optB88-vdW predicts that wurtzite Si0.5Ge0.5 [P63mc] has a K0 of 71 GPa.

MACE-MPA-0 (machine-learned potential) predicts that Ba2CrO8Si2 [P4bm] has a K0 of 82 GPa.

PBE predicts that Ni (nickel) [I4/mmm] has a K0 of 198 GPa. Measurements on Ni (Fm-3m) find a bulk modulus of 177.3 GPa (293 K, unmagnetised, soft).

PET-OMat-S (machine-learned potential) gives SnSi3C2Ge2 [Cm] a K0 of 101 GPa.

LDA gives Co [Fm-3m] a K0 of 263 GPa. Experimentally, it has a bulk modulus of 182 GPa (300 K).

Stillinger-Weber (force field) predicts that ordered Cd0.5Zn0.5S0.75Se0.25 [Pm] has a K0 of 70 GPa.

PET-OMAD-S (machine-learned potential) gives Pb (elemental lead) [Fd-3m] (at 1.5 GPa) a K0 of 36 GPa. When Pb (phase not stated) at ambient pressure is measured, the bulk modulus is 41.7 GPa (293 K, cubic, from single-crystal elastic constants).

MACE-MPA-0 (machine-learned potential) predicts that CNbSiTa [R3m] has a K0 of 176 GPa.